crystal, symmetry, functional, result, expt.
Ni2 Ta3 V1 (012) surface, "Fmm2, #42", r2SCAN, E_surf 2.8 J/m2, -
Be1 O2 Zn1, "Pna21, #33", HSE06, computed direct gap Eg^dir 4.78 eV; density 4.90 g/cc; E_hull (compound itself excluded from the hull) 35 meV per atom, -
Cu2S, P-31c, r2SCAN, magnetization M 0.0 μB per atom, -
B2O3, P-4, r2SCANh, volume per atom 13 Å³/atom, B2O3 (P3121): volume 9.05 Å³/atom (diffraction)
Cs2 Mg1 S4 Sn1, "C2, #5", r2SCAN+rVV10, shear modulus G 8 GPa; Young modulus 20 GPa, -
MgFeO2, P21/c, r2SCAN+U, magnetization M 0.0 μB per atom, -
Pt2SbTe3, R-3, r2SCAN, shear modulus G 39 GPa; Young modulus 104 GPa, -
Al8Mo11ReN24, Pmm2, r2SCAN, density 7.01 g/cc; E_hull (compound itself excluded from the hull) 17 meV per atom; crystal binding energy relative to isolated atoms 5.77 eV per atom; total DOS at the Fermi energy 0.11 per eV per atom, -